Calculated properties

[rev-vdW-DF2] Cu4MoWSe8 (space group I-4m2): volume = 23.8 Å³ per atom
[DFT (PBEsol)] Hf8ZrTi3N4 (space group C2/m): volume = 16.2 Å³ per atom
[rVV10] Ti2ZrMoSe8 (space group C2/m): volume = 23.1 Å³ per atom
[SevenNet-l3i5+D3(BJ) (machine-learned potential)] SnSeS (space group Pc): volume = 27.8 Å³ per atom
[DFT (PBEsol)] Cs2Ca2AsSb (space group P4mm): volume = 38.8 Å³ per atom
[PET-MAD-S 1.6+D3(BJ) (machine-learned potential)] Te4BiAs3Cl4 (space group Cm): volume = 28.5 Å³ per atom
[N12] La4AlIn3O4 (space group I4mm): volume = 22.8 Å³ per atom
[DFT (PBEsol)] NdCuSi (space group P63/mmc): volume = 19.5 Å³ per atom; vs experimental value: volume = 20.01 Å³/atom (diffraction)
[DFT (r2SCAN)] AlB2-type NbB2 (space group P6/mmm): volume = 9.2 Å³ per atom
[PET-OMat-S (machine-learned potential)] AgZnCdAlS4 (space group I-4): volume = 22.3 Å³ per atom
[DFT (r2SCAN)] In2GaBi3 (space group P2/m): volume = 28.6 Å³ per atom
[PET-OMAD-S (machine-learned potential)] ordered Ta0.25Nb1.75N3 (space group Pm): volume = 9.8 Å³ per atom
[DFT (PBEsol)] Ti2Pd2Ag (space group P4/mbm): volume = 15.9 Å³ per atom
[PET-OMat-S (machine-learned potential)] SnGe2C4Si (space group I-4): volume = 12.7 Å³ per atom
[PET-OMat-S (machine-learned potential)] Zr2NiZn3 (space group P63/mmc): volume = 16.0 Å³ per atom
[r2SCAN+D3(BJ)] V2SnPt2Se10 (space group Cm): volume = 21.9 Å³ per atom